Simulation summary

formula  symmetry  case  functional  remark  result  expt.
FeB-type TiSi  #62  (001) surface, film 12.5 angstroms in thickness  PBE  -  surface energy 2.4 J/m2  -
SnCdLi  #194  (11-20) surface, film 4.8 angstroms in thickness  PBEsol  -  surface energy 0.6 J/m2  -
Bi  -  (11-20) film, about 12 Å thick, with Sn for the outermost Bi  PBEsol  -  work function 4.0 eV  -
Nb3TaO8  #65  (010) surface, film 10.4 angstroms in thickness  PBEsol  -  work function 3.8 eV  -
AlGa2As2Sb  #44  neutral vacancy on the gallium sublattice (VGa) (next to 4 As), 30-atom supercell, elemental reference states  PBEsol+D3(BJ)  doubtful: it includes the strain energy of another functional's geometry  defect formation energy 3.4 eV  -
NaCl-type BiHo  -  -  PBE  -  density of states within about 0.2 eV of the Fermi level 7.411 states/eV per atom; mean Fermi velocity 0.347 10⁵ m/s; spin polarisation near the Fermi level -97.60 %; largest spin moment on one atom 3.793 μB  ordered moment = 10.3 μB (tetragonally distorted rock-salt, antiferromagnetic, single crystal, for Ho, single-crystal neutron diffraction refinement)
SiC  #194  (10-10) surface, film 7.4 angstroms in thickness  PET-OMat-S (machine-learned potential)  -  surface energy 2.6 J/m2  SiC (phase not stated): mean surface energy = 2.8 J/m² (ceramic)
NiCoFeMn  #25  (110) surface, film 4.0 angstroms in thickness  LDA  -  density of states within about 0.2 eV of the Fermi level 1.011 states/eV per atom; spin polarisation near the Fermi level -62.01 %; largest spin moment on one atom 3.947 μB  -
TaHfC2  #166  neutral tantalum-on-hafnium antisite defect (TaHf), simulation box of 28 atoms  PBE  -  mean outward shift of the defect site's first shell of neighbours -0.033 Å; largest shift of a host atom 0.034 Å  -
WMoS3Se  P3m1  -  HSEsol  -  theoretical widest gap near the Fermi level 1.242 eV; theoretical gap between filled and empty levels 1.242 eV  -
Fe3Mn3HfSi4Ge2  #1  -  PET-OMat-S (machine-learned potential)  not the ground state  shear modulus (Hill average) 99.70 GPa; Young's modulus (Hill average) 246.3 GPa; highest zone-centre vibration of the computed cell 436.5 cm⁻¹; energy of mixing from HfMn3Fe3Ge6 and HfMn3Fe3Si6 in the P2 structure -0.889 meV/atom; Poisson's ratio (Hill average) 0.235; longitudinal speed of sound in a polycrystal 6.163 km/s  -
zinc-blende InSb  #216  (110) surface, film 7.0 angstroms in thickness  PBE+D3  -  electron affinity 4.1 eV  electron affinity = 4.59 eV (single crystal, (110) face, photoelectric threshold minus gap)
Hf2CN  R-3m  Sn substituting for Hf, 25% Sn  PBE  -  density of states within about 0.4 eV of the Fermi level 0.051 states/eV per atom  -
Sn3SiC4  #215  neutral oxygen interstitial (O_i), simulation box of 32 atoms  PBE  -  theoretical widest gap near the Fermi level 1.158 eV; theoretical gap between filled and empty levels 1.158 eV  -
Al3Pt2Nb  #26  -  PBE  -  energy of formation -0.6 eV/atom  -
TiS3  #11  two-dimensional (2D) nanosheet, 2-layer-thick film  revPBE  -  electron affinity 5.1 eV  -